1. ferroelectric orthorhombic HfO₂, (001) biaxial strain, ε = +2%: SCAN atomic volume 11.2 A^3/atom [observed: unstrained HfO2 (P21/c): volume 11.53 Å³/atom (diffraction)]
2. La₈Mn₄O₁₇ (C2, #5): PBE+U atomic volume 14.3 A^3/atom